Relaxed structures from a DFT study of Br on F's site in YF3 (Pnma)

They can include metastable forms and reference structures, such as a clean host or a free molecule. Learned potentials proposed many of the starting structures, and made any amorphous part.

A periodic cell (BrF143Y48, charge +4), relaxed in r2SCAN with forces of up to 0.11 eV/Å left:
192
Lattice="0 -13.7217 0 12.7464 -6.8609 0 0 -6.8609 13.1298" pbc="T T T"
Y 7.403 -11.981 0.072
F 5.726 -13.442 0.244
Y 0.735 -12.031 0.246
Y 0.844 -5.08 0.21
F 9.788 -15.442 0.342
Y 7.235 -5.191 0.251
F 5.314 -10.886 0.423
F 3.359 -8.572 0.436
F 9.708 -8.593 0.37
F 11.676 -20.153 0.544
F 11.698 -17.576 0.529
F 11.751 -13.273 0.489
F 11.734 -10.688 0.514
F 5.299 -6.422 0.485
F 5.344 -3.87 0.47
F 3.572 -15.002 0.568
Y 4.134 -12.645 1.234
F 8.493 -17.592 1.648
F 8.518 -13.243 1.614
F 8.522 -6.444 1.639
F 2.164 -3.759 1.626
F 6.526 -15.442 1.709
F 8.491 -10.731 1.656
F 2.1 -6.3 1.66
F 2.05 -13.241 1.759
F 0.146 -8.559 1.784
F 6.495 -8.504 1.793
Y 10.375 -18.848 1.931
Y 10.446 -12.002 1.9
F 2.467 -10.798 1.853
Y 4.048 -5.054 1.899
F 0.154 -1.66 1.871
Y 8.719 -15.421 2.363
Y 8.738 -8.584 2.419
Y 2.25 -8.339 2.382
F 6.059 -12.1 2.539
F 12.601 -18.846 2.639
Y 2.32 -15.434 2.554
F 12.627 -11.963 2.57
F 4.46 -9.694 2.603
F 6.232 -5.144 2.551
F 4.257 -16.651 2.709
F 10.601 -16.699 2.696
F 10.618 -14.139 2.68
F 10.622 -9.848 2.692
F 10.607 -7.285 2.725
F 4.202 -7.203 2.693
F 4.217 -14.097 2.845
Br 3.584 -11.051 3.511
F 7.429 -16.667 3.814
F 7.419 -14.151 3.778
F 1.061 -9.897 3.825
F 7.229 -9.871 3.83
F 1.022 -7.273 3.846
F 7.504 -7.218 3.83
F 9.434 -12.007 3.949
F 1.045 -2.954 3.927
F 9.406 -18.825 3.995
F 1.028 -14.115 4.049
F 3.031 -5.083 3.971
Y 5.559 -15.411 4.143
Y 11.85 -15.421 4.109
Y 11.861 -8.568 4.13
Y 5.632 -8.294 4.073
F 2.924 -12.544 4.516
Y 7.265 -12.055 4.526
Y 7.232 -18.758 4.621
Y 0.817 -5.129 4.649
F 3.373 -8.591 4.65
F 9.641 -8.594 4.714
F 3.291 -15.418 4.781
F 9.684 -15.407 4.753
Y 0.612 -11.999 4.824
F 4.937 -10.793 4.763
F 11.596 -17.559 4.9
F 5.311 -17.533 4.883
F 11.682 -13.269 4.886
F 11.68 -10.692 4.903
F 5.347 -6.309 4.863
F 11.573 -20.155 4.952
F 5.37 -13.234 4.997
F 8.449 -20.114 6.033
F 8.479 -13.28 5.996
F 2.204 -10.813 6.047
F 8.482 -10.72 5.95
F 2.157 -6.444 5.984
F 2.102 -17.618 6.085
F 8.475 -17.537 6.054
F 0.164 -8.616 6.137
F 6.473 -8.589 6.111
F 6.527 -15.449 6.191
Y 4.034 -18.855 6.279
Y 10.296 -18.845 6.324
F 0.12 -15.319 6.346
Y 10.371 -12.002 6.268
Y 4.088 -12.125 6.72
Y 2.375 -15.543 6.827
Y 8.728 -15.399 6.839
Y 2.361 -8.562 6.795
Y 8.682 -8.575 6.779
F 6.227 -18.829 6.939
F 12.523 -18.786 6.942
F 1.927 -13.323 6.886
F 12.605 -11.964 6.925
F 6.253 -11.859 6.898
F 4.268 -14.276 7.017
F 4.277 -9.875 7.049
F 10.569 -9.855 7.042
F 4.26 -7.308 7.008
F 10.539 -21.008 7.115
F 4.257 -16.756 7.079
F 10.598 -16.697 7.089
F 10.624 -14.134 7.063
F 7.415 -21.016 8.191
F 7.394 -14.118 8.213
F 1.089 -9.816 8.211
F 7.422 -9.847 8.19
F 1.055 -7.276 8.165
F 3.04 -18.853 8.341
F 7.464 -16.701 8.265
F 1.039 -16.578 8.294
F 9.402 -12.018 8.326
F 9.465 -18.856 8.404
Y 11.791 -22.38 8.479
Y 5.566 -15.463 8.482
Y 11.903 -15.408 8.455
Y 5.541 -8.57 8.456
F 3.1 -11.784 8.584
Y 7.226 -18.873 9.006
Y 7.23 -11.985 9.023
Y 0.871 -11.887 9.01
Y 0.814 -5.141 8.982
F 9.671 -22.327 9.082
F 11.998 -20.253 9.133
F 3.289 -15.428 9.064
F 9.707 -15.413 9.122
F 5.226 -13.217 9.118
F 3.326 -8.576 9.081
F 11.667 -24.48 9.23
F 5.303 -20.15 9.203
F 5.324 -17.575 9.242
F 11.711 -17.59 9.237
F 11.705 -13.291 9.272
F 5.331 -10.69 9.308
F 2.081 -13.367 10.217
F 2.107 -20.14 10.346
F 8.556 -20.15 10.372
F 2.108 -17.587 10.386
F 8.504 -13.294 10.405
F 8.532 -10.736 10.372
F 6.531 -22.3 10.54
Y 4.011 -18.86 10.526
F 8.515 -17.609 10.461
F 2.077 -10.722 10.506
F 0.14 -8.571 10.529
Y 10.439 -18.862 10.611
F 0.161 -15.496 10.563
F 6.489 -15.41 10.553
Y 4.027 -11.997 10.72
Y 10.39 -12.031 10.665
Y 2.316 -8.528 11.12
Y 8.803 -22.327 11.155
F 6.253 -18.881 11.219
Y 2.344 -15.46 11.175
Y 8.745 -15.431 11.186
F 12.6 -25.711 11.327
F 10.703 -21.016 11.346
F 12.627 -18.857 11.271
F 6.225 -12.04 11.283
F 10.668 -23.595 11.423
F 4.228 -20.978 11.431
F 4.217 -16.737 11.447
F 10.644 -16.716 11.437
F 4.209 -14.161 11.417
F 10.629 -14.157 11.466
F 4.156 -9.825 11.512
F 7.51 -23.653 12.541
F 7.674 -21.084 12.535
F 2.935 -18.919 12.626
F 7.429 -16.688 12.595
F 7.429 -14.17 12.588
F 1.124 -14.145 12.585
F 1.108 -9.768 12.631
F 1.073 -7.263 12.604
Y 5.672 -22.413 12.705
F 9.564 -18.849 12.712
F 1.151 -16.742 12.739
F 3.047 -12.004 12.742
F 9.438 -12.013 12.737
Y 11.943 -22.283 12.814
Y 5.535 -15.439 12.815
Y 11.914 -15.429 12.858

A periodic cell (BrF143Y48, charge -2), relaxed in r2SCAN:
192
Lattice="0 -13.7217 0 12.7464 -6.8609 0 0 -6.8609 13.1298" pbc="T T T"
Y 7.123 -12.007 0.144
Y 0.761 -12.005 0.33
Y 0.836 -5.146 0.288
Y 7.241 -5.146 0.292
F 3.33 -15.482 0.368
F 9.721 -15.453 0.381
F 9.72 -8.559 0.381
F 3.327 -8.527 0.368
F 11.695 -13.288 0.518
F 11.695 -10.725 0.517
F 5.326 -6.391 0.509
F 5.326 -3.901 0.506
F 11.655 -20.158 0.561
F 11.654 -17.575 0.561
F 5.59 -13.656 0.802
F 5.574 -10.367 0.793
Y 4.153 -12.02 1.249
F 2.149 -13.344 1.536
F 2.155 -10.67 1.534
F 8.498 -13.317 1.609
F 8.497 -10.697 1.612
F 8.539 -17.599 1.676
F 2.115 -6.43 1.671
F 8.538 -6.414 1.675
F 2.115 -3.861 1.671
F 6.592 -15.672 1.816
F 0.14 -8.589 1.804
F 6.593 -8.35 1.812
F 0.139 -1.702 1.805
Y 10.342 -12.006 1.855
Y 4.009 -5.145 1.916
Y 10.399 -18.867 1.962
Y 8.732 -15.439 2.446
Y 8.732 -8.574 2.446
Y 2.369 -15.407 2.466
Y 2.371 -8.607 2.466
F 12.584 -18.866 2.633
F 6.228 -12.005 2.552
F 12.576 -12.006 2.568
F 6.247 -5.144 2.571
F 4.223 -16.779 2.733
F 10.619 -16.718 2.74
F 4.278 -14.309 2.68
F 10.618 -14.148 2.701
F 10.619 -9.864 2.7
F 4.284 -9.693 2.681
F 10.618 -7.294 2.741
F 4.223 -7.228 2.737
F 7.438 -14.179 3.796
F 7.439 -9.831 3.799
F 1.044 -7.296 3.835
F 1.044 -2.994 3.835
F 7.472 -16.732 3.902
F 1.007 -14.15 3.885
Br 3.229 -11.999 3.893
F 9.425 -12.005 3.944
F 1.006 -9.861 3.884
F 7.469 -7.278 3.898
F 9.412 -18.867 4.017
F 3.029 -5.143 3.99
Y 5.548 -15.444 4.091
Y 11.911 -15.422 4.103
Y 5.548 -8.566 4.093
Y 11.911 -8.59 4.103
Y 7.209 -12.005 4.545
Y 0.826 -5.145 4.637
Y 7.197 -18.866 4.658
F 3.329 -15.425 4.786
F 9.712 -15.424 4.767
Y 0.724 -12.006 4.807
F 3.328 -8.586 4.788
F 9.712 -8.588 4.767
F 11.629 -20.169 4.942
F 5.316 -17.582 4.89
F 11.629 -17.565 4.942
F 11.688 -13.288 4.901
F 11.688 -10.723 4.901
F 5.316 -6.428 4.892
F 5.465 -13.345 5.035
F 5.467 -10.665 5.038
F 2.113 -17.557 5.989
F 8.509 -13.288 5.995
F 8.509 -10.726 5.997
F 2.114 -6.453 5.989
F 8.493 -20.147 6.064
F 8.494 -17.588 6.065
F 6.524 -15.476 6.195
F 0.129 -15.429 6.196
F 2.08 -13.285 6.19
F 2.077 -10.728 6.193
F 0.129 -8.584 6.196
F 6.523 -8.535 6.198
Y 3.995 -18.866 6.265
Y 10.35 -18.867 6.316
Y 10.396 -12.006 6.29
Y 4.112 -12.006 6.471
Y 8.723 -15.416 6.823
Y 8.723 -8.596 6.824
F 6.221 -18.866 6.918
Y 2.352 -15.438 6.852
Y 2.351 -8.573 6.853
F 12.547 -18.868 6.999
F 6.279 -12.007 7.04
F 12.61 -12.006 6.951
F 10.597 -21.028 7.112
F 4.236 -16.721 7.084
F 10.597 -16.707 7.112
F 4.246 -14.17 7.124
F 10.618 -14.141 7.084
F 10.618 -9.872 7.085
F 4.245 -9.841 7.123
F 4.234 -7.289 7.086
F 7.462 -21.032 8.227
F 2.934 -18.866 8.175
F 1.064 -16.717 8.223
F 7.462 -16.702 8.225
F 7.442 -14.147 8.223
F 7.442 -9.865 8.224
F 1.063 -7.296 8.223
F 9.453 -18.867 8.345
F 1.048 -14.165 8.28
F 1.048 -9.848 8.281
F 9.429 -12.007 8.355
Y 11.922 -22.312 8.485
Y 5.551 -15.457 8.485
Y 11.921 -15.423 8.485
F 3.057 -12.007 8.464
Y 5.55 -8.555 8.485
Y 7.253 -18.866 8.963
F 9.727 -22.343 9.129
Y 0.923 -18.867 9.064
F 3.345 -15.418 9.15
F 9.727 -15.39 9.13
Y 0.834 -12.007 9.068
Y 7.226 -12.006 9.055
F 3.345 -8.596 9.15
F 11.723 -24.451 9.282
F 5.354 -20.17 9.276
F 11.694 -20.155 9.288
F 5.353 -17.565 9.273
F 11.694 -17.58 9.288
F 5.325 -13.285 9.277
F 11.723 -13.283 9.281
F 5.324 -10.73 9.276
F 8.616 -20.187 10.331
F 8.617 -17.545 10.33
F 2.224 -20.175 10.386
F 2.224 -17.561 10.387
F 8.545 -13.284 10.406
F 8.545 -10.728 10.405
F 6.548 -22.361 10.533
F 0.157 -15.434 10.547
F 6.548 -15.377 10.533
F 2.128 -13.292 10.45
F 2.128 -10.722 10.451
F 0.156 -8.58 10.547
Y 10.414 -18.867 10.676
Y 4.025 -12.007 10.684
Y 10.431 -12.006 10.663
Y 4.257 -18.869 10.905
F 6.57 -18.862 11.073
Y 8.762 -22.303 11.185
Y 2.37 -15.462 11.224
Y 8.76 -15.431 11.186
Y 2.369 -8.552 11.223
F 12.607 -25.728 11.35
F 12.626 -18.867 11.326
F 6.257 -12.005 11.325
F 10.647 -23.589 11.466
F 4.307 -21.079 11.527
F 10.652 -21.032 11.469
F 4.306 -16.659 11.529
F 10.652 -16.701 11.469
F 4.251 -14.125 11.459
F 10.647 -14.144 11.466
F 4.25 -9.889 11.458
F 7.472 -21.056 12.503
F 7.471 -16.678 12.508
F 7.487 -23.628 12.589
F 2.765 -18.871 12.593
F 1.005 -16.724 12.569
F 1.054 -14.155 12.61
F 7.485 -14.106 12.588
F 1.055 -9.857 12.611
F 1.005 -7.289 12.568
F 9.459 -18.867 12.703
F 9.434 -12.007 12.735
Y 5.597 -22.388 12.85
F 3.044 -12.007 12.764
Y 11.922 -22.294 12.862
Y 11.922 -15.44 12.862
Y 5.594 -15.35 12.853

A periodic cell (BrF143Y48, charge -4), relaxed in r2SCAN:
192
Lattice="0 -13.7217 0 12.7464 -6.8609 0 0 -6.8609 13.1298" pbc="T T T"
Y 7.174 -11.979 0.131
F 3.3 -15.468 0.322
Y 0.773 -12.042 0.313
Y 7.193 -5.211 0.267
Y 0.825 -5.139 0.275
F 9.725 -15.476 0.371
F 9.739 -8.568 0.387
F 11.684 -13.293 0.53
F 11.691 -10.735 0.527
F 3.218 -8.195 0.486
F 5.311 -6.38 0.511
F 5.32 -3.867 0.512
F 11.655 -20.174 0.566
F 11.651 -17.591 0.557
F 5.423 -13.424 0.56
Y 4.169 -11.57 1.134
F 6.031 -10.388 1.217
F 2.042 -10.626 1.528
F 8.517 -17.607 1.639
F 1.974 -13.396 1.594
F 8.548 -13.343 1.613
F 8.569 -10.719 1.594
F 8.529 -6.415 1.686
F 2.102 -3.826 1.65
F 6.587 -15.54 1.776
F 0.095 -8.57 1.81
F 2.016 -6.34 1.753
F 0.106 -1.735 1.816
Y 10.377 -18.874 1.936
Y 10.36 -12.025 1.883
F 6.544 -8.219 1.91
Y 4.005 -5.163 1.883
Y 8.729 -15.456 2.428
Y 8.7 -8.577 2.418
Y 2.382 -15.394 2.46
Y 2.307 -8.541 2.465
F 4.331 -14.415 2.608
F 6.318 -12.235 2.634
F 12.547 -11.996 2.6
F 4.223 -9.656 2.586
F 6.24 -5.166 2.58
F 12.54 -18.871 2.65
F 4.229 -16.832 2.741
F 10.601 -16.735 2.74
F 10.616 -14.172 2.726
F 10.606 -9.871 2.716
F 10.592 -7.306 2.741
F 4.161 -7.201 2.79
F 7.458 -16.776 3.83
Br 3.239 -12.084 3.795
F 7.445 -9.86 3.774
F 1.045 -3.004 3.838
F 0.991 -14.174 3.912
F 7.502 -14.243 3.855
F 0.984 -9.869 3.879
F 1.01 -7.305 3.871
F 9.417 -18.875 4.006
F 9.442 -12.028 3.967
Y 5.556 -8.561 4.045
F 7.519 -7.299 3.953
F 3.027 -5.138 4.006
Y 5.558 -15.463 4.078
Y 11.883 -15.442 4.121
Y 11.902 -8.605 4.093
Y 7.206 -18.885 4.649
Y 7.215 -12.043 4.557
Y 0.833 -5.143 4.645
F 9.713 -15.459 4.792
F 3.334 -15.427 4.772
Y 0.73 -12.018 4.771
F 3.328 -8.621 4.767
F 9.723 -8.607 4.781
F 11.624 -20.179 4.942
F 5.327 -17.604 4.895
F 11.624 -17.58 4.941
F 11.681 -13.3 4.912
F 11.687 -10.735 4.91
F 5.326 -6.452 4.877
F 5.469 -13.373 5.036
F 5.445 -10.677 4.977
F 2.115 -17.567 5.997
F 8.506 -17.603 6.041
F 8.52 -13.296 6.019
F 8.521 -10.735 5.992
F 2.124 -6.469 5.982
F 8.526 -20.158 6.07
F 6.564 -15.523 6.126
F 2.101 -10.742 6.128
F 0.119 -15.449 6.182
F 2.101 -13.285 6.158
F 0.119 -8.609 6.189
F 6.534 -8.564 6.173
Y 4.015 -18.877 6.27
Y 10.362 -18.88 6.312
Y 10.397 -12.024 6.294
Y 4.109 -12.034 6.42
Y 2.344 -15.435 6.849
Y 8.687 -15.438 6.845
Y 2.356 -8.594 6.836
Y 8.734 -8.62 6.814
F 6.273 -18.935 6.853
F 12.611 -12.026 6.944
F 12.558 -18.867 6.981
F 6.266 -11.993 7.022
F 4.236 -7.321 7.045
F 10.605 -21.044 7.122
F 4.231 -16.726 7.07
F 10.589 -16.727 7.112
F 4.284 -14.183 7.112
F 10.614 -14.161 7.085
F 4.25 -9.87 7.1
F 10.622 -9.891 7.095
F 7.501 -21.081 8.208
F 2.921 -18.88 8.16
F 1.028 -16.738 8.206
F 7.434 -16.74 8.201
F 7.376 -14.154 8.178
F 0.988 -14.138 8.228
F 1.045 -9.875 8.239
F 7.444 -9.897 8.213
F 1.046 -7.315 8.186
F 9.468 -18.891 8.34
F 9.419 -12.016 8.342
F 3.049 -12.01 8.42
Y 11.919 -22.322 8.505
Y 11.915 -15.444 8.473
Y 5.553 -8.577 8.475
Y 5.466 -15.521 8.617
Y 7.256 -18.936 8.938
Y 0.915 -18.886 9.05
F 3.163 -15.35 9.002
F 9.729 -22.369 9.143
F 5.368 -17.765 9.068
F 9.724 -15.409 9.128
Y 0.844 -12.015 9.07
Y 7.208 -12.042 9.053
F 3.331 -8.608 9.107
F 5.381 -20.238 9.198
F 11.708 -24.475 9.278
F 11.686 -20.158 9.296
F 11.693 -17.594 9.274
F 5.292 -13.304 9.3
F 11.714 -13.3 9.269
F 5.317 -10.747 9.272
F 2.159 -20.19 10.349
F 8.628 -20.227 10.326
F 8.611 -17.585 10.323
F 2.234 -17.582 10.38
F 6.763 -15.341 10.412
F 8.575 -13.286 10.377
F 2.125 -13.25 10.448
F 2.142 -10.698 10.427
F 8.536 -10.745 10.399
F 6.566 -22.361 10.518
F 0.165 -8.603 10.506
F 0.132 -15.461 10.552
Y 10.407 -18.878 10.662
F 4.588 -16.302 10.704
Y 4.018 -12.018 10.706
Y 10.426 -12.017 10.661
F 6.554 -18.995 11.049
Y 4.269 -18.622 10.991
Y 8.744 -22.332 11.203
Y 8.775 -15.422 11.217
Y 2.392 -8.512 11.205
F 12.602 -25.741 11.338
F 12.61 -18.859 11.322
Y 2.439 -15.529 11.295
F 6.267 -12.009 11.295
F 4.265 -9.865 11.446
F 10.634 -23.609 11.464
F 4.327 -21.025 11.453
F 10.644 -21.044 11.472
F 10.665 -16.721 11.465
F 4.234 -14.084 11.519
F 10.675 -14.15 11.467
F 7.478 -21.075 12.546
F 7.509 -16.714 12.479
F 0.961 -7.318 12.533
F 7.446 -23.633 12.581
F 2.814 -19.188 12.638
F 0.966 -16.754 12.552
F 1.014 -14.141 12.598
F 7.522 -14.125 12.59
F 1.044 -9.864 12.58
F 9.475 -18.881 12.689
F 9.436 -12.025 12.729
Y 11.926 -22.304 12.838
Y 5.417 -15.697 12.84
F 3.019 -11.982 12.776
Y 5.559 -22.319 12.857
Y 11.927 -15.461 12.864

A periodic cell (BrF143Y48, charge -1, atomic moments summing to 0.7 μB), relaxed in r2SCAN with forces of up to 0.10 eV/Å left:
192
Lattice="0 -13.7217 0 12.7464 -6.8609 0 0 -6.8609 13.1298" pbc="T T T"
Y 7.303 -12.006 0.231
Y 0.698 -12.006 0.343
Y 0.843 -5.146 0.288
Y 7.212 -5.146 0.291
F 3.317 -15.46 0.376
F 9.714 -15.456 0.41
F 3.316 -8.551 0.377
F 9.713 -8.556 0.409
F 5.53 -13.419 0.522
F 5.529 -10.596 0.523
F 5.316 -6.412 0.533
F 5.316 -3.879 0.532
F 11.61 -20.165 0.578
F 11.61 -17.569 0.578
F 11.699 -13.286 0.553
F 11.699 -10.727 0.553
Y 4.055 -12.009 1.344
F 2.108 -13.335 1.571
F 2.111 -10.678 1.568
F 8.498 -17.589 1.683
F 8.548 -13.291 1.655
F 8.547 -10.722 1.656
F 2.116 -6.436 1.683
F 8.498 -6.422 1.683
F 2.116 -3.855 1.683
F 6.563 -15.525 1.787
F 0.133 -8.594 1.822
F 6.563 -8.487 1.787
F 0.133 -1.697 1.822
Y 10.418 -12.006 1.944
Y 4.001 -5.146 1.933
Y 10.358 -18.867 1.977
Y 2.356 -15.4 2.479
Y 8.724 -15.444 2.465
F 6.26 -12.008 2.501
Y 2.357 -8.612 2.48
Y 8.724 -8.568 2.465
F 4.317 -14.248 2.577
F 12.609 -12.006 2.595
F 4.319 -9.762 2.577
F 6.221 -5.145 2.587
F 12.544 -18.867 2.653
F 4.221 -16.749 2.742
F 10.623 -14.159 2.731
F 10.623 -9.852 2.729
F 4.221 -7.262 2.743
F 10.593 -16.724 2.763
F 10.593 -7.288 2.763
F 7.434 -14.163 3.808
F 7.434 -9.848 3.808
F 7.421 -16.722 3.873
F 0.983 -14.14 3.907
Br 3.196 -12.002 3.933
F 0.982 -9.874 3.906
F 1.038 -7.308 3.857
F 7.421 -7.288 3.872
F 1.039 -2.984 3.857
F 9.367 -18.867 4.024
F 9.431 -12.005 3.992
F 3.026 -5.145 3.999
Y 5.532 -15.422 4.09
Y 11.896 -15.43 4.13
Y 5.532 -8.589 4.09
Y 11.896 -8.582 4.13
Y 7.201 -12.006 4.57
Y 7.166 -18.866 4.669
Y 0.827 -5.145 4.665
F 3.322 -15.38 4.76
F 9.681 -15.426 4.78
Y 0.679 -12.006 4.835
F 3.321 -8.632 4.76
F 9.681 -8.587 4.78
F 5.297 -17.575 4.909
F 11.681 -13.287 4.915
F 11.681 -10.726 4.915
F 5.297 -6.436 4.909
F 11.586 -20.165 4.965
F 11.586 -17.57 4.966
F 5.444 -13.336 5.025
F 5.445 -10.675 5.026
F 2.115 -17.552 6.002
F 8.485 -13.287 6.02
F 8.484 -10.726 6.021
F 2.115 -6.459 6.003
F 8.456 -20.153 6.064
F 8.457 -17.581 6.065
F 6.508 -15.471 6.196
F 0.108 -15.418 6.213
F 2.063 -13.279 6.211
F 2.062 -10.733 6.211
F 0.108 -8.597 6.212
F 6.508 -8.539 6.197
Y 3.99 -18.867 6.289
Y 10.303 -18.867 6.348
Y 10.379 -12.006 6.305
Y 4.098 -12.006 6.499
Y 8.695 -15.423 6.844
Y 8.695 -8.589 6.844
Y 2.331 -15.432 6.864
Y 2.331 -8.58 6.864
F 6.199 -18.866 6.964
F 12.514 -18.869 7.015
F 6.265 -12.006 7.043
F 12.597 -12.007 6.958
F 10.561 -21.018 7.133
F 4.22 -16.715 7.102
F 10.562 -16.716 7.133
F 4.235 -14.17 7.131
F 10.594 -14.148 7.096
F 10.594 -9.865 7.096
F 4.234 -9.841 7.131
F 4.22 -7.296 7.103
F 2.924 -18.867 8.211
F 1.034 -16.715 8.222
F 7.416 -14.158 8.247
F 7.416 -9.853 8.247
F 1.033 -7.299 8.222
F 7.425 -21.014 8.255
F 7.425 -16.719 8.254
F 1.028 -14.164 8.297
F 1.028 -9.851 8.297
F 9.393 -18.867 8.389
F 9.408 -12.007 8.371
Y 11.895 -22.304 8.499
Y 5.526 -15.459 8.507
Y 11.895 -15.431 8.499
F 3.043 -12.007 8.482
Y 5.526 -8.553 8.507
Y 0.867 -18.867 9.051
Y 7.193 -18.867 9.05
Y 0.814 -12.007 9.084
Y 7.21 -12.006 9.065
F 9.697 -22.321 9.152
F 3.319 -15.418 9.159
F 9.697 -15.412 9.152
F 3.319 -8.594 9.159
F 11.69 -24.447 9.289
F 5.314 -20.158 9.308
F 11.666 -20.149 9.3
F 5.314 -17.575 9.309
F 11.666 -17.586 9.3
F 5.308 -13.286 9.291
F 11.69 -13.287 9.289
F 5.307 -10.728 9.29
F 2.159 -20.175 10.386
F 8.546 -20.163 10.403
F 2.16 -17.561 10.386
F 8.545 -17.57 10.403
F 8.516 -13.286 10.421
F 8.517 -10.726 10.421
F 2.11 -13.288 10.469
F 2.11 -10.726 10.469
F 6.517 -22.316 10.578
F 0.125 -15.426 10.562
F 6.517 -15.418 10.578
F 0.125 -8.589 10.562
Y 10.393 -18.867 10.677
Y 4.008 -12.007 10.701
Y 10.403 -12.006 10.679
Y 4.095 -18.867 10.839
Y 8.745 -22.307 11.208
Y 2.334 -15.454 11.233
Y 8.744 -15.426 11.209
Y 2.334 -8.559 11.233
F 6.415 -18.867 11.262
F 12.597 -18.868 11.342
F 6.232 -12.006 11.338
F 12.565 -25.728 11.365
F 10.623 -23.583 11.48
F 4.25 -21.057 11.519
F 10.619 -21.017 11.492
F 4.25 -16.678 11.521
F 10.619 -16.718 11.492
F 10.622 -14.151 11.479
F 4.237 -14.136 11.473
F 4.237 -9.877 11.472
F 7.45 -23.616 12.598
F 7.522 -21.057 12.591
F 2.695 -18.87 12.62
F 0.976 -16.722 12.588
F 7.521 -16.678 12.59
F 1.043 -14.154 12.626
F 7.449 -14.119 12.598
F 1.043 -9.859 12.625
F 0.976 -7.291 12.588
F 9.474 -18.868 12.748
F 9.4 -12.006 12.747
Y 5.57 -22.356 12.849
F 3.045 -12.006 12.78
Y 11.904 -22.29 12.88
Y 5.569 -15.38 12.851
Y 11.904 -15.445 12.88
